Within PET-OMat-S (machine-learned potential), RhCuSn3 (I4mm) is found to have a formation energy from the elements of -0.1 eV/atom.
Sr2MgTe3 (P-3m1) (P-3m1 order with 17% unlike pairs) was studied in AM05 (remark: doubtful: it includes the strain energy of another functional's geometry), where its formation energy from the elements equals -1.5 eV/atom.
Within MACE-MPA-0 (machine-learned potential), Hf3GeN2 (P63/mmc) is found to have a formation energy from the elements of -1.3 eV/atom.
Within SevenNet-0+D3(BJ) (machine-learned potential), C6H6N2O4S (Cc) is found to have a formation energy from the elements of -0.3 eV/atom.
In2Al4N3Sb3 (P3m1) was studied in PET-OMat-S (machine-learned potential), where its formation energy from the elements equals -0.2 eV/atom.
MgTiGe2O7 (C2) was studied in SevenNet-0 (machine-learned potential), where its formation energy from the elements equals -2.3 eV/atom.
WN (P63mc) was studied in GGA-PBEsol, where its formation energy from the elements equals -0.2 eV/atom. Experiment gives WN (phase not stated) a formation enthalpy of -24 kJ/mol.
Within MACE-MPA-0 (machine-learned potential), MgSb2O6 (P-31m) is found to have a formation energy from the elements of -1.9 eV/atom. When MgSb2O6 (P42/mnm) is measured, the formation enthalpy is -1733 kJ/mol, or -1.996 eV per atom (at 298 K, from the Gibbs energy and entropy).